## Sn5CdO6 (Cm, No. 8)
HSE06+D3(BJ) results
computed band gap: 1.0 eV

## Sn4C3Ge (R3m, No. 160), +2.4% biaxial strain parallel to (0001), zero out-of-plane strain
LDA results
computed band gap: 0.0 eV

## Ag3AsSe3 (R3c), -3% biaxial strain in the (0001) plane, other dimensions held
GGA-PBE results
computed band gap: 0.5 eV

## Ta2AsP (Pmm2)
GGA-PBE results
computed band gap: 0.0 eV

## CsCl-type cesium bromide (Pm-3m, No. 221), under 4 GPa pressure
SCAN results
computed band gap: 5.1 eV
experimental value: CsBr (Pm-3m) at ambient pressure: band gap 7.3 eV

## ordered Ba0.5Sr0.5Hf0.5Zr0.5O3 (Pmmm, No. 47)
vdW-DF2 results
computed band gap: 3.3 eV

## NbMnLiO4 (P4322, No. 95)
r²SCAN results
remark: not the ground state
computed band gap: 1.7 eV

## In4MgP4O (P-43m, No. 215)
HSE03 results
computed band gap: 0.0 eV

## Gd2O2Se (P-3m1), -0.75% uniaxial strain along [0001]
SCAN results
computed band gap: 2.2 eV
experimental value: unstrained Gd2O2Se (P-3m1): band gap 3.6 eV (powder)

## ordered Mg0.5Hg0.5I2 (P-4m2, No. 115), biaxial ε∥ = -1.5%, (001) plane
GW (G₀W₀@LDA) results
computed band gap: 2.9 eV

## zinc-blende InP (F-43m), +2.4% shear strain between [110] and [001]
GGA-PBEsol results
computed band gap: 0.5 eV
experimental value: unstrained InP (zinc blende, F-43m): band gap 1.34 eV (300 K)

## GaAl2BAs4 (Cm)
HSE06@PBE results
computed band gap: 0.9 eV